DFT results

crystal, space group, case, theory, remark, result, experimental value
sodium hexafluorophosphate, R3̄, -, PBE0@PBE, -, computed minimum direct band gap 10.70 eV, -
beta-silicon carbide, -, -, TPSS, doubtful: it includes the strain energy of another functional's geometry, total energy with respect to the P3m1 structure -588.4 meV atom⁻¹, -
potassium tetrafluoroscandate, I4̄m2, -, PET-MAD-S 1.6+D3(BJ) (machine-learned potential), without LO-TO splitting, maximum zone-center phonon frequency (no LO-TO splitting) 584 cm-1, -
InGaO₃, R32, +1.5% biaxial strain in the (10-10) plane, DFT-PBEsol, -, V/N 11.4 Å³/atom, unstrained InGaO3 (P63/mmc): volume = 11.42 Å³/atom (diffraction)
Ca₂CdSnF₈, P4mm, on the lattice of Ca2PbSnF8, HSE06@PBE, -, computed bandgap energy 3.50 eV, -
Pd₂Ge, P6₃/mmc, -, DFT-PBEsol, -, enthalpy of formation -0.44 eV/atom, -
HfGeSi₂O₈, I4̄m2, -, MS2, -, hole effective mass (harmonic mean over directions) 2.000 m_e, -
InGaAl₅As₇, Cm, +1% uniaxial strain along [010], PET-OMat-S (machine-learned potential), -, strain-induced change in total energy 0.687 meV atom⁻¹; uniaxial tensile stress (negative in compression) 0.921 GPa, -